Simulation summary

[DFT-LDA] RbK2LaBr6 [#146], (0001)-plane biaxial strain: +0.5%: atomic volume = 37.4 Å^3/atom
[DFT (r2SCAN)] CaCd2Ga2N4 [#8], at the lattice parameters of CaMg2Ga2N4: lowest zone-center optical phonon frequency (negative if imaginary) = 69.96 1/cm
[LDA (VWN)] NaIn2I3 [#71], (010)-plane biaxial strain: -3%: calculated band gap Eg = 1.39 eV
[HSE12s] Zr2Ti3VO2 [Imm2], -3.6% uniaxial strain along [010]: atomic volume = 13.8 Å^3/atom
[optB88-vdW] Ir6Zn3Al2Ga [#71], [001]–[010] shear strain: +1.2%: calculated band gap Eg = 0.00 eV
[DFT (r2SCAN)] Lu3CuAg2O6 [#12]: E_f = -2.50 eV/atom
[PET-OMat-S (machine-learned potential)] LaAuSn [P63mc], -2% biaxial strain in the (0001) plane: strain-induced change in total energy = 9.023 meV per atom, average in-plane stress (σxx + σyy)/2 (tensile > 0) = -2.768 GPa
[rVV10] HfTi2Te6 [#162], (0001) plane strained biaxially by -3%, remaining dimensions unchanged: density of electronic states g(E) within roughly 0.2 eV on either side of the Fermi level = 0.499 states/eV per atom, average in-plane stress (σxx + σyy)/2 (tensile > 0) = -3.191 GPa
[DFT (r2SCAN)] MgHgTe2 [P3m1]: atomic volume = 34.7 Å^3/atom
[DFT (r2SCAN)] Sr2AuO2F [R-3m]: atomic volume = 19.2 Å^3/atom
[DFT (PBEsol)] YCuP2 [#119]: atomic volume = 17.0 Å^3/atom; vs experiment: YCuP2 (Cmme): volume = 17.13 Å³/atom (diffraction)
[HLE16] Sr2Hf3S8 [C2/m], at 4 GPa: calculated minimum direct band gap = 2.027 eV
[rVV10] NBrCl [P-1], +2.4% biaxial strain in the (100) plane (remark: without LO-TO splitting): highest-frequency Γ mode without LO–TO splitting = 2304 1/cm
[DFT (r2SCAN)] ordered LaAlSe0.5S1.5 [#8]: atomic volume = 23.2 Å^3/atom
[PET-OMat-S (machine-learned potential)] B1 MgSe: atomic volume = 20.9 Å^3/atom
[DFT (PBEsol)] Pd, (110)-plane biaxial strain: -0.8%: λ = 0.330, electron mean free path at room temperature = 7.844 nm
[hybrid DFT (HSE06)] CrAl [#63] (remark: doubtful: it relaxed to a cell whose proportions differ from the given one's by over 8%): atomic volume = 16.7 Å^3/atom
[DFT (r2SCAN)] TaMoSe2Te2 [#156], (0001)-plane biaxial strain: -0.8%: calculated band gap Eg = 0.00 eV
[PET-MAD-S 1.6 (machine-learned potential)] BaCaCdAs2 [Cmc21]: lowest zone-center optical phonon frequency (negative if imaginary) = 57.45 1/cm, average lattice thermal conductivity at room temperature = 1.739 W/(m K), direction-averaged lattice contribution to the thermal conductivity at room temperature with every element isotopically pure = 1.747 W/(m K)
[DFT (PBEsol)] RuGe2 [#58]: E_f = -0.10 eV/atom
[DFT (r2SCAN)] FrAg3S2 [P-3m1]: E_f = -0.53 eV/atom
[SevenNet-l3i5 (machine-learned potential)] Ni8Sn [#139], (001) plane strained biaxially by +3%, remaining dimensions unchanged: lowest zone-center optical phonon frequency (negative if imaginary) = 99.01 1/cm
[DFT (r2SCAN)] RhIn2 [#123], at the lattice parameters of CoIn2: basal-plane ρλ = 8.254 10⁻¹⁶ Ω m², ρλ along the c-axis = 19.31 10⁻¹⁶ Ω m²
[DFT (PBEsol)] MgPtAl5 [#123]: bulk modulus = 93 GPa